At the HSE06 level, trigonal KNaCu2Se2 (P-3m1) shows a calculated band gap of 1.22 eV. According to HSE06, epsilon-Ag3Sn (Pmmn) (+1.5% uniaxial strain along [010]) has a volume of 19.2 Å³/atom. When unstrained Ag3Sn (Pmmn) is measured, the volume is 18.49 Å³/atom (diffraction). At the r2SCAN level, orthorhombic V4N (Cmmm) shows an energy of formation of -0.64 eV/atom. According to SG4, trigonal Mg2HgZn5Se8 (P3m1) has a hole mass (harmonic mean over directions) of 0.301 m_e. According to PBEsol, cubic Ba2IrZnO6 (Fm-3m) (+1% biaxial strain in the (001) plane) (remark: not the ground state) has a volume of 13.1 Å³/atom. According to HSE06+D3, trigonal zirconium tungstate (P-3m1) has a lowest optical phonon at the zone centre (negative if imaginary) of 48.83 cm⁻¹. According to r2SCAN, tetragonal Au2Sn (I4/mmm) (remark: without LO-TO splitting) has a top optical phonon of 139 cm-1. According to r2SCAN, trigonal K2InScS4 (P-3m1) has a hole mass (harmonic mean over directions) of 0.615 m_e. According to r2SCAN, orthorhombic tantalum dioxyfluoride (Imma) has an energy of formation of -3.24 eV/atom. According to rMS-RPBEl, wurtzite gallium nitride (P6_3mc) (+1.2% uniaxial strain along [11-20]) has an energy relative to the unstrained cell of 1.114 meV/atom and a uniaxial stress, positive in tension of 2.946 GPa. At the r²SCAN+SOC level, tetragonal Ga4PN2Sb (P-4m2) shows a density of states within about 0.2 eV of the Fermi level of 0.237 states/eV per atom. According to PET-OMat-S (machine-learned potential), Ge3Si2C (P3m1) has a volume of 18.6 Å³/atom. According to HISS, rhombohedral Hf2Mn3Ga (R-3m) has a density of states within about 0.2 eV of the Fermi level of 0.450 states/eV per atom, a shear modulus (Hill average) of 79.59 GPa, a Young's modulus (Hill average) of 205.1 GPa, an elastic constant C11 of 301.3 GPa, an elastic constant C12 of 177.5 GPa and an elastic constant C13 of 73.54 GPa. According to HSE06, triclinic Ba2LaRuO6 (P-1) (+1% biaxial strain in the (100) plane) (remark: not the ground state; without LO-TO splitting) has a top optical phonon of 750 cm-1. At the r2SCAN level, tetragonal BaLa2ZnSe5 (I4/mcm) (on the lattice of BaLa2ZnS5) shows a mean distance to the nearest neighbour of 2.644 Å and a mean distance from the Se site to its first shell of neighbours of 2.683 Å. According to PBEsol, trigonal Si2GeSn (P3m1) (-1% biaxial strain in the (10-10) plane) (remark: doubtful: the average over energy may be far from the value at the Fermi level itself, and can even change the other way) has a density of states within about 0.2 eV of the Fermi level of 0.142 states/eV per atom. At the PBEsol level, InSnSb2 (Cmmm) shows a density of states within about 0.2 eV of the Fermi level of 0.592 states/eV per atom and a mean Fermi velocity of 8.360 10⁵ m/s. At the HSE06 level, BiSbGeO5 (Cm) shows a calculated band gap of 3.55 eV. According to HSE06, epsilon-bismuth oxide (+1.5% biaxial strain in the (100) plane) has a calculated smallest direct gap of 3.285 eV, an energy relative to the unstrained cell of 2.143 meV/atom and a mean in-plane stress, positive in tension of 1.152 GPa. Experiment gives unstrained Bi2O3 (β, tetragonal, P-421c) a band gap of 2.58 eV. At the PBEsol level, ZnAl2HfO6 (R3) shows an elastic Debye temperature of 579.7 K. According to PBEsol, tetragonal Li2MgCdSb2 (P-4m2) has a lowest optical phonon at the zone centre (negative if imaginary) of 56.81 cm⁻¹. According to GFN1-xTB (tight binding), NbSi4GeC4 (Cm) has a volume of 13.5 Å³/atom. At the PBEsol level, monoclinic Zn6TeS4Se (Cm) shows a hole mass (harmonic mean over directions) of 0.371 m_e, a shear modulus (Hill average) of 30.93 GPa, a Young's modulus (Hill average) of 80.88 GPa, a Poisson's ratio (Hill average) of 0.308 and a longitudinal speed of sound in a polycrystal of 4.820 km/s. At the vdW-DF-C09 level, HfZrCSe (P-6m2) (on the lattice of HfZrCS) shows a density of states within about 0.2 eV of the Fermi level of 0.171 states/eV per atom.